At the MS1 level, the (10-10) Mg6MnGa2 surface in P-62m (13.9 Å slab) (remark: not the ground state) shows a net magnetic moment μ of 0.42 μ_B/atom.
According to r²SCAN, the (1 1 0) CsCl-type uranium antimonide surface (7.8 Å slab) has a net magnetic moment μ of 1.56 μ_B/atom.
According to PBEsol, the (010) surface of MnIr5 in Cmmm (5.7 Å film) has a net magnetic moment μ of 0.30 μ_B/atom.
At the HISS level, FeIrPt6 in I4/mmm shows a net magnetic moment μ of 0.71 μ_B/atom.
According to MS-B86bl, the (1 1 1) Fe3As surface in Pm-3m (8.3 Å slab) has a net magnetic moment μ of 1.90 μ_B/atom.
According to PBEsol, MnGaGe in P4/nmm has a net magnetic moment μ of 0.55 μ_B/atom. As measured, it has a saturation moment per atom of 0.5533 μB (4.2 K, saturation magnetization).
According to HSEsol, the (1 0 0) GdPt2Si2 surface in P4/nmm (8.3 Å slab) has a net magnetic moment μ of 1.41 μ_B/atom.
At the HSEsol level, the (1 0 0) RbMgMnCl6 surface in C2 (9.8 Å slab) shows a net magnetic moment μ of 0.44 μ_B/atom.